Hf6ZrNbN8 in P3m1, C substituting for N (site 7 of 8), 12.5% C by r²SCAN+rVV10 -> electronic DOS in a window of about ±0.4 eV centered on the Fermi energy 0.242 states/eV per atom
Pd1 Sn3 Sr2 in Fmmm, #69, Eu_Sr center (next to 2 Pd and 10 Sn), 25% Eu substitution by HSEsol -> electronic DOS in a window of about ±0.4 eV centered on the Fermi energy 0.366 states/eV per atom, DOS spin polarization near E_F -0.03 %, net μ_spin per cell 7.125 μ_B, maximum site-projected spin moment 7.004 μ_B
Ga1 Mg4 Sn3 in P4/mmm, #123 by HSE03 (remark: doubtful) -> electronic DOS in a window of about ±0.4 eV centered on the Fermi energy 0.403 states/eV per atom
As1 Cu4 Sb3 Sr2 in P4̄m2, #115 by vdW-DF-cx -> electronic DOS in a window of about ±0.4 eV centered on the Fermi energy 0.303 states/eV per atom
CoPdSi in P4/nmm, Ge substituting for Si, 1 in 8 by LDA -> electronic DOS in a window of about ±0.4 eV centered on the Fermi energy 0.878 states/eV per atom
Al1 Ba1 Ca2 in P2₁/m, #11 by HSE06 -> electronic DOS in a window of about ±0.4 eV centered on the Fermi energy 0.710 states/eV per atom
Ag1 Ni4 Sn1 in F4̄3m, #216 by r2SCAN -> electronic DOS in a window of about ±0.4 eV centered on the Fermi energy 1.035 states/eV per atom
LaRuGeSi2 in I4mm, Lu substituting for La, 1 in 9 by HSE12s -> electronic DOS in a window of about ±0.4 eV centered on the Fermi energy 0.297 states/eV per atom
Ba1 Pd1 Sn1 in P2₁3, #198, V_Pd (q = 0) center, 24-atom simulation cell by r²SCAN+SOC -> electronic DOS in a window of about ±0.4 eV centered on the Fermi energy 0.405 states/eV per atom
C1 Fe1 Sc2 Zn1 in C2/m, #12 by GAM -> electronic DOS in a window of about ±0.4 eV centered on the Fermi energy 0.448 states/eV per atom
Al4 Rh1 Si2 Sr1 in P4/mmm, #123 by MS-PBEl -> electronic DOS in a window of about ±0.4 eV centered on the Fermi energy 0.220 states/eV per atom
Mg3YRhNi7 in Cm, Cd substituting for Mg (next to 1 Mg, 9 Ni, 3 Rh and 3 Y), 1 in 9 by SCAN+rVV10 -> electronic DOS in a window of about ±0.4 eV centered on the Fermi energy 0.910 states/eV per atom
Sn1 Te2 Y3 in Immm, #71 by PBEsol -> electronic DOS in a window of about ±0.4 eV centered on the Fermi energy 0.340 states/eV per atom, shear modulus (VRH average) 36.12 GPa, Young's modulus E in the Hill approximation 91.07 GPa, Poisson's ratio (Voigt–Reuss–Hill average) 0.261
Hf3 Se10 Ti2 in P3̄m1, #164 by rVV10 -> electronic DOS in a window of about ±0.4 eV centered on the Fermi energy 0.276 states/eV per atom
Mn1 Na2 S4 Ti1 in P2/m, #10 by v2-sregTM -> electronic DOS in a window of about ±0.4 eV centered on the Fermi energy 0.315 states/eV per atom, maximum site-projected spin moment 4.120 μ_B
Al6 Ni5 Ru1 in Cmmm, #65 by LDA -> electronic DOS in a window of about ±0.4 eV centered on the Fermi energy 0.465 states/eV per atom
Ge1 Sb2 Te4 in R3̄m, #166 by revTPSS -> electronic DOS in a window of about ±0.4 eV centered on the Fermi energy 0.459 states/eV per atom
Ir1 O6 Sc2 in P4₂/mnm, #136 by HSEsol+SOC -> electronic DOS in a window of about ±0.4 eV centered on the Fermi energy 0.288 states/eV per atom
Ni9AgAu2C3 in P-3m1 by r2SCAN -> electronic DOS in a window of about ±0.4 eV centered on the Fermi energy 0.810 states/eV per atom, DOS spin polarization near E_F -14.26 %, maximum site-projected spin moment 0.296 μ_B
YNb2Al4 in I4/mmm by LDA -> electronic DOS in a window of about ±0.4 eV centered on the Fermi energy 0.621 states/eV per atom
P1 Te1 U1 in I4/mmm, #139 by LDA -> electronic DOS in a window of about ±0.4 eV centered on the Fermi energy 2.092 states/eV per atom, DOS spin polarization near E_F 57.30 %, maximum site-projected spin moment 1.233 μ_B [measured: ordered moment 1.4 μB (UGeTe type, for U)]
Ba2 Cu5 Pt5 in Pmmm, #47, V_Pt (q = 0) center (next to 4 Cu and 4 Pt), 24-atom simulation cell by PBEsol -> electronic DOS in a window of about ±0.4 eV centered on the Fermi energy 0.392 states/eV per atom
In1 Sb1 Sn1 in P3m1, #156 by r2SCAN -> electronic DOS in a window of about ±0.4 eV centered on the Fermi energy 0.379 states/eV per atom
YGa3Al2 in P-3m1, neutral Y vacancy, 36-atom cell by r²SCAN-L (remark: doubtful) -> electronic DOS in a window of about ±0.4 eV centered on the Fermi energy 0.392 states/eV per atom
Ru3CoNi2Al6 in Amm2, Ag substituting for Ru (next to 8 Al, 2 Co, 1 Ni and 3 Ru), 1 in 6 by HSE06 -> electronic DOS in a window of about ±0.4 eV centered on the Fermi energy 0.203 states/eV per atom
Al4 La2 Pt3 Sn1 in P4̄m2, #115, V_Al (q = 0) center (site 3 of 3), 30-atom simulation cell by HSE06 -> electronic DOS in a window of about ±0.4 eV centered on the Fermi energy 0.508 states/eV per atom
Fe8 Ir1 in I4/mmm, #139 by PBEsol (remark: doubtful) -> electronic DOS in a window of about ±0.4 eV centered on the Fermi energy 1.407 states/eV per atom, DOS spin polarization near E_F -1.77 %, maximum site-projected spin moment 1.292 μ_B
PdIn in C2/m by r2SCAN -> electronic DOS in a window of about ±0.4 eV centered on the Fermi energy 0.352 states/eV per atom
Ca4 Sr3 in I4/mmm, #139, V_Sr (q = 0) center (next to 6 Ca and 8 Sr), 35-atom simulation cell by PBEsol -> electronic DOS in a window of about ±0.4 eV centered on the Fermi energy 1.376 states/eV per atom
Fe3Ge in Fm-3m by r²SCAN+rVV10 -> electronic DOS in a window of about ±0.4 eV centered on the Fermi energy 0.787 states/eV per atom, DOS spin polarization near E_F -50.80 %, maximum site-projected spin moment 2.704 μ_B [measured: Fe3Ge (Pm-3m): ordered moment 2.2 μB (for Fe, magnetization and Mossbauer spectroscopy)]
Cu1 Rh3 Y2 in R3̄m, #166, Au_Cu center, 25% Au substitution by TM -> electronic DOS in a window of about ±0.4 eV centered on the Fermi energy 0.761 states/eV per atom
Co4 Nb1 Zr1 in F4̄3m, #216 by r2SCAN -> electronic DOS in a window of about ±0.4 eV centered on the Fermi energy 1.089 states/eV per atom, DOS spin polarization near E_F 6.87 %